trigonal ordered Cd0.375Hg0.25Zn0.375S (#156) (under biaxial strain of -3% in the (0001) plane, other dimensions fixed) was studied in WC, where its calculated band gap equals 0.5 eV.
BaCaZn2Al2 (P-3m1) was studied in HSE06 hybrid DFT, where its calculated band gap equals 0.0 eV.
Within WC, monoclinic ordered Mg0.5Zn0.5Se (#8) is found to have a calculated band gap of 1.9 eV.
hexagonal Ru5Rh (#189) was studied in HSE06 hybrid DFT, where its calculated band gap equals 0.0 eV.
monoclinic Ba5SrS2Se4 (#12) was studied in r2SCAN+D4, where its calculated band gap equals 2.4 eV.
cubic ordered BaZr0.5Ti0.5O3 (#225) (+1.5% uniaxial strain parallel to [111]) was studied in r2SCAN0+SOC, where its calculated band gap equals 4.9 eV. In experiments on unstrained BaZr0.5Ti0.5O3 (alloy, Pm-3m), the band gap is 3.3 eV (diffuse reflectance).
Within HSE06 hybrid DFT, hexagonal MoSiC2 (#186) is found to have a calculated band gap of 0.0 eV.
Within BLYP, orthorhombic YBiOS2 (#46) is found to have a calculated band gap of 1.3 eV.